First-principles data

formula & space group & system & method & c$_{44}$ [GPa] & maximum spin magnetic moment on a single atom [μ_B] & Voigt-Reuss-Hill Poisson ratio ν$_{VRH}$ & longitudinal wave velocity of the polycrystalline aggregate [km/s] & S-wave velocity of the polycrystalline material [km/s] & Debye temperature from elastic wave velocities [K] & lab value \\
\hline
CoAl & Pm-3m & on the lattice of RuAl & PBEsol & 89.97 & 0.000 & 0.198 & 5.846 & 3.587 & 498.1 & unstrained CoAl (Pm-3m): Debye temperature = 630 K (calorimetric, adiabatic low-temperature calorimetry) \\